[r²SCAN+rVV10] CsHfReN4 in #166, (0001) facet: surface energy σ = 0.21 J/m2
[HSE06 with spin-orbit coupling] BiB3O6 in Pca21: calculated Eg = 4.29 eV [experiment: BiB3O6 (C2): band gap = 4.55 eV (single crystal)]
[r²SCAN+rVV10] Sr3Ge2Si2Te in #121: E_form = -0.84 eV per atom
[DFT (r2SCAN)] Nb7MoN12 in #6: volume = 9.9 Å³/atom
[DFT (r2SCAN)] Pd3Te2 in I4132: calculated density = 8.79 g/cm³, energy relative to the most stable decomposition products = 181 meV atom⁻¹, cohesive energy Ec = 3.59 eV per atom, total DOS at the Fermi energy = 0.44 per eV per atom [experiment: Pd3Te2 (Rh3Te2 type, Cmcm): density = 9.87 g/cm³ (X-ray density, X-ray diffraction)]
[DFT (r2SCAN)] Zn3SbTe2 in Cmc21: E_form = -0.30 eV per atom
[r²SCAN+rVV10] PtOsP8F24 in #160, (01-11) facet (remark: may be polar): surface energy σ = 0.13 J/m2
[r²SCAN+rVV10] Ca(HSO4)2 in P-1: volume = 12.5 Å³/atom